DFT results

Sr₂SeO (P4/mmm) by PET-OMAD-S (machine-learned potential) -> mean atomic volume 24.2 Å3/atom
TlBiS₂ (R3̄m) by GGA-PBEsol -> mean atomic volume 26.1 Å3/atom; vs expt.: volume = 26.59 Å³/atom (295 K, diffraction)
WTa₂ (P3̄m1) by r²SCAN -> mean atomic volume 17.2 Å3/atom
LaSF (P4/nmm) by GGA-PBEsol -> mean atomic volume 18.4 Å3/atom; vs expt.: volume = 19.09 Å³/atom (diffraction)
hexagonal Na₃Sb, -1% isotropic strain within the (0001) plane by LDA -> mean atomic volume 26.8 Å3/atom; vs expt.: unstrained Na3Sb (P63/mmc): volume = 29.48 Å³/atom (diffraction)
Heusler ScNi₂Ga by LDA -> mean atomic volume 12.8 Å3/atom; vs expt.: volume = 13.67 Å³/atom (diffraction)
CuAu-ordered GaAlN₂ (P4̄m2), +2.4% isotropic strain within the (001) plane by GGA-PBEsol -> mean atomic volume 11.1 Å3/atom
rock salt MgO, +2% isotropic strain within the (111) plane by PBE+D3(BJ) -> mean atomic volume 9.6 Å3/atom; vs expt.: unstrained MgO (Fm-3m): volume = 9.33 Å³/atom (298 K, diffraction)
cristobalite-type BAsO₄, P = 9 GPa by r²SCAN -> mean atomic volume 10.1 Å3/atom; vs expt.: BAsO4 (I-4) at ambient pressure: volume = 11.26 Å³/atom (diffraction)
SnOS (P2₁3) by PET-OMAD-S (machine-learned potential) -> mean atomic volume 15.6 Å3/atom
AgAl₃ (R3̄m) by PET-OMAD-S (machine-learned potential) -> mean atomic volume 16.2 Å3/atom
WAs (I41md) by PET-OMAD-S (machine-learned potential) -> mean atomic volume 16.0 Å3/atom
NaLi3S2 (Pn-3m) by GGA-PBEsol -> mean atomic volume 17.5 Å3/atom
Sc₂C (P3̄m1) by r²SCAN -> mean atomic volume 18.0 Å3/atom
zinc-blende CdS (F-43m) by MACE-MPA-0 (machine-learned potential) -> mean atomic volume 26.3 Å3/atom; vs expt.: volume = 24.81 Å³/atom (diffraction)
HfWC (P3m1) by r²SCAN -> mean atomic volume 14.0 Å3/atom
α-GeTe (R3m), at 1.5 GPa by PET-OMAD-S (machine-learned potential) -> mean atomic volume 25.2 Å3/atom; vs expt.: GeTe (Fm-3m) at ambient pressure: volume = 26.81 Å³/atom (diffraction)
B3 AlSb by LDA -> mean atomic volume 28.4 Å3/atom; vs expt.: volume = 28.86 Å³/atom (diffraction)
rock salt ZnS (Fm3̄m) by r²SCAN -> mean atomic volume 16.2 Å3/atom; vs expt.: ZnS (10-layer polytype, P63mc): volume = 19.76 Å³/atom (diffraction)
rock salt SiC by GFN1-xTB (tight binding) -> mean atomic volume 9.2 Å3/atom; vs expt.: SiC (R3m): volume = 10.33 Å³/atom (diffraction)
zinc blende ZnSe (F4̄3m) by PBE+D3 -> mean atomic volume 22.7 Å3/atom; vs expt.: volume = 22.76 Å³/atom (diffraction)
B2 TiRu, +2% isotropic strain within the (110) plane by GGA-PBEsol -> mean atomic volume 14.5 Å3/atom; vs expt.: unstrained TiRu (Pm-3m): volume = 14.47 Å³/atom (diffraction)
zinc blende GaAs, P = 8 GPa by GFN1-xTB (tight binding) -> mean atomic volume 21.6 Å3/atom; vs expt.: GaAs (F-43m) at ambient pressure: volume = 22.59 Å³/atom (diffraction)
zinc blende CdTe (F4̄3m) by r²SCAN -> mean atomic volume 35.3 Å3/atom; vs expt.: volume = 34.01 Å³/atom (diffraction)